Formula	Symmetry	Case	Functional	Volume [Å³/atom]	measured
MgInBr₂Cl	No. 123	ε_[110] = +1%, uniaxial	hybrid DFT (HSE06)	28	-
Mg₂CdZnO₄	No. 115	+3% (001) biaxial strain	DFT (r2SCAN)	13	-
SrNbNO₂	No. 99	-	DFT (r2SCAN)	14	-
K₃AlP₂	No. 72	+1.6% (001) biaxial strain	vdW-DF-cx	29	unstrained K3AlP2 (P-1): volume 29.67 Å³/atom (diffraction)
Na3In2GaO6	P-31m	+2% uniaxial strain along [0001]	MACE-MPA-0 (machine-learned potential)	13	-
Mo₂P₃	No. 187	+1.5% (0001) biaxial strain	revTPSS	16	-
CoSn₄	No. 68	-	hybrid DFT (HSE06)	22	-
In3NAs2	P3m1	+1.5% uniaxial strain along [0001]	DFT (r2SCAN)	24	-